Calculated properties

formula, space group, system, functional, remark, result, lab value
Ti3Ni7Al5, R3m, -, DFT (PBE), -, shear modulus μ 66 GPa; E 173 GPa, -
BaY2O4, Cmcm, -, r2SCAN meta-GGA, -, volume per atom 16 Å³ per atom, -
MoTeO6, R-3, -, r2SCAN meta-GGA, -, computed energy gap 2.0 eV, -
rhombohedral Li2SrCa2O4, "R3m, #160", -, r2SCAN meta-GGA, -, density 3.57 g cm⁻³; cohesive energy (E_coh) 4.99 eV atom⁻¹, -
orthorhombic EuPdSn, "Pnma, #62", -, r2SCAN meta-GGA, -, volume per atom 24 Å³ per atom, -
tetragonal sodium octafluoroprotactinate(V) (Na3PaF8), "I4/mmm, #139", -, the RPA on the volume (on PBEsol's orbitals), -, V0 (RPA) 13.35 Å³ per atom, "volume 13.38 Å³/atom (100 K, diffraction)"
triclinic Na3LiCo2O6, "P1, #1", -, r2SCAN meta-GGA, -, volume per atom 13 Å³ per atom, -
MnO, F-43m, -, HSE06 hybrid DFT, -, site magnetic moment (max.) 4.00 μB; spontaneous magnetization 0.00 T; energetic preference for ferromagnetism over the lowest-lying alternative ordering -205 meV per magnetic atom, "MnO (Fm-3m): ordered moment 5 μB (for Mn, neutron diffraction)"
Ba3Nb4O12, P4mm, -, r2SCAN meta-GGA, -, density 6.07 g cm⁻³; cohesive energy (E_coh) 6.57 eV atom⁻¹; DOS at EF 0.173 per eV per atom, -
orthorhombic CsLi2Cl3, "Cmc2_1, #36", -, r2SCAN+rVV10, -, formation energy per atom -2.2 eV atom⁻¹, -
ZrTiN2Cl2, P21/m, -, r2SCAN meta-GGA, -, high-frequency dielectric constant ε∞ (r2SCAN) 5.87, -
monoclinic Cs2Sn2Se5, "C2, #5", -, r2SCAN+rVV10, -, volume per atom 34 Å³ per atom, -
fergusonite lutetium tantalate, "C2/c, #15", -, HSE06 hybrid DFT, -, computed Eg^dir 5.89 eV, -
Na2FeO2(OH), Cc, -, r2SCAN meta-GGA, -, density 2.88 g cm⁻³; decomposition energy ΔEd (compound minus competing phases) 77 meV atom⁻¹; cohesive energy (E_coh) 4.09 eV atom⁻¹, -
OsAsTe, P21, -, HSE06 hybrid DFT, -, computed energy gap 1.7 eV, -
monoclinic Na3NiFe2O6, "C2/m, #12", -, r2SCAN+U, -, formation energy per atom -1.6 eV atom⁻¹, -
monoclinic Li2RuTaO6, "Pc, #7", -, r2SCAN meta-GGA, -, site magnetic moment (max.) 1.33 μB; spontaneous magnetization 0.00 T; energetic preference for ferromagnetism over the lowest-lying alternative ordering -133 meV per magnetic atom, -
monoclinic IrSn, "C2/m, #12", -, DFT (PBE), -, magnetic moment 0.0 μ_B/atom, -
triclinic Lu3TaO4N2, "P1, #1", -, HSE06 hybrid DFT, -, computed energy gap 4.4 eV, -
tetragonal YbBrF, "P4/nmm, #129", -, r2SCAN+D4, -, formation energy per atom -3.2 eV atom⁻¹, -
tetragonal LaNiRuP2, "I-4m2, #119", -, r2SCAN meta-GGA, -, computed energy gap 0.0 eV, -
triclinic Rb2NaMn3F12, "P-1, #2", -, r2SCAN+U, -, formation energy per atom -3.0 eV atom⁻¹, -
tetragonal Eu4Ti3O10, "I4/mmm, #139", -, r2SCAN meta-GGA, the magnetic order is undecided, site magnetic moment (max.) 6.70 μB; spontaneous magnetization 1.54 T; magnitude of the spin polarisation of the Fermi-level density of states 84 %; energetic preference for ferromagnetism over the lowest-lying alternative ordering 1 meV per magnetic atom, -
tetragonal Li2BeBr4, "I-42m, #121", -, DFT (PBE), -, magnetic moment 0.0 μ_B/atom, -
triclinic Nd2MoO4(SeO3)2, "P-1, #2", -, r2SCAN meta-GGA, -, formation energy per atom -2.3 eV atom⁻¹, -
orthorhombic Bi2TeS2, "Immm, #71", -, r2SCAN+D4, -, formation energy per atom -0.3 eV atom⁻¹, -
monoclinic Li2Mn3SbO8, "C2/m, #12", -, r2SCAN+U, -, magnetic moment 0.3 μ_B/atom, -
orthorhombic Fe2V3O8, "Cmc2_1, #36", -, r2SCAN+U, -, volume per atom 11 Å³ per atom, -
cubic HfRuTe, "F-43m, #216", spin polarization neglected, DFT (PBE), -, formation energy per atom -0.6 eV atom⁻¹, -
tetragonal Cs2CaCl4, "I4/mmm, #139", -, r2SCAN0, -, computed energy gap 7.5 eV, -
orthorhombic CsYSn2S6, "Cmcm, #63", -, DFT (PBE), -, density 3.28 g cm⁻³; cohesive energy (E_coh) 3.97 eV atom⁻¹, -
trigonal CaZn2P2, "P-3m1, #164", -, r2SCAN meta-GGA, -, density 4.07 g cm⁻³; decomposition energy ΔEd (compound minus competing phases) -105 meV atom⁻¹; cohesive energy (E_coh) 3.21 eV atom⁻¹, -